First-principles data

[GW (G0W0@HSE06)] C10H10Cl4N2Pt in C2/m: theoretical band-gap energy = 3.31 eV
[DFT-r2SCAN] ScCsSe2O8 in P-3m1, lattice parameters set to ScTlSe2O8 values: theoretical band-gap energy = 4.51 eV
[GW (G0W0@r2SCAN)] SnF4 in C2/c: theoretical band-gap energy = 6.67 eV
[mBEEF] InAlSb2 in P6_3mc, lattice parameters set to GaAlSb2 values: theoretical band-gap energy = 0.00 eV
[rMS-RPBEl] YReNi4 in F-43m, on the lattice of YMnNi4: theoretical band-gap energy = 0.00 eV
[DFT-HSE06] BaMgF4 in Cmcm, [010] axis strained uniaxially by +1%: theoretical band-gap energy = 9.16 eV; vs experimental value: unstrained BaMgF4 (Cmc21): optical gap 9.5 eV (absorption onset from transmission and excitation spectra)
[HSE12s+SOC] Ti3Pd5 in P4/mmm, 5 GPa: theoretical band-gap energy = 0.00 eV
[DFT-HSE06] Ba2HfNbO6 in Fm-3m, +1% equibiaxial strain in (111): theoretical band-gap energy = 0.00 eV
[DFT-HSE06] La2BiTe in Cmme, -0.75% biaxial strain in the (001) plane: theoretical band-gap energy = 0.00 eV
[DFT-PBEsol] Cs2UBr6 in Fm-3m (remark: doubtful): theoretical band-gap energy = 0.00 eV
[DFT-PBEsol] TaAgCu in P4/nmm, [100] axis strained uniaxially by -1%: theoretical band-gap energy = 0.00 eV
[DFT-r2SCAN] Yb4SiSe3 in I4/mmm (remark: 4f levels left out): theoretical band-gap energy = 0.00 eV